Calculated properties

Crystal, Symmetry, Case, Functional, Remark, Result, expt.
orthorhombic ordered W0.5Mo0.5(010), Cmme, 8.9-Å-thick slab, GGA-PBEsol, -, mean distance to the nearest neighbour 2.658 Å; distance between the film's outermost nuclei 6.547 Å; shortest distance between two atoms 2.647 Å, -
trigonal InAl5P6, P3m1, "C substitutional on P (site 3 of 6), 16.7% C doping", GGA-PBEsol, -, lattice constant a 3.791 Å; lattice constant c 18.89 Å; mean distance from the doped site to its 4 nearest neighbours 2.152 Å; change in volume per atom -7.737 %, -
orthorhombic ordered In0.6Ga0.4As0.8Sb0.2(100), Imm2, 8.5-Å-thick slab, GGA-PBEsol, -, mean distance to the nearest neighbour 2.542 Å; distance between the film's outermost nuclei 7.587 Å; shortest distance between two atoms 2.434 Å, -
trigonal GaAl2P3(11-20), P3m1, 9.7-Å-thick slab, GGA-PBE, -, theoretical band gap 0.97 eV, -
tetragonal ScAg2(110), I4/mmm, 10.1-Å-thick slab, r2SCAN meta-GGA, -, work function 4.07 eV, -
lautite (CuAsS), -, "(100) face, 22.3-Å-thick slab", DFT-LDA, -, mean distance to the nearest neighbour 2.233 Å; distance between the film's outermost nuclei 20.68 Å; shortest distance between two atoms 2.177 Å, -
Sn2GeS2Se4, -, "neutral Sn antisite on the Se site (site 3 of 4) in a sheet, 27-atom supercell", HSE06 hybrid DFT, doubtful, electron affinity 4.56 eV, -
BaSi2, P6/mmm, "(11-20) surface, 6.1 Å film", PET-OMAD-S (machine-learned potential), -, surface energy 0.52 J/m2, -
rhombohedral indium sulfide (In2S3), R-3m, -, DFT-LDA, -, volume 21.0 Å³/atom, In2S3 (R-3c): volume = 21.83 Å³/atom (diffraction)
iron diantimonide (FeSb2), -, "(010)-oriented film, approximately 13 Å thick", r2SCAN meta-GGA, doubtful, theoretical band gap 0.00 eV, -
monoclinic SnPtSe4, P2/m, "two-dimensional (2D) nanosheet, layer count 1", r²SCAN+rVV10, -, ionization potential 5.77 eV, -
monoclinic MgGa2SnN4, Pm, -, MACE-MPA-0 (machine-learned potential), -, formation energy -0.42 eV/atom, -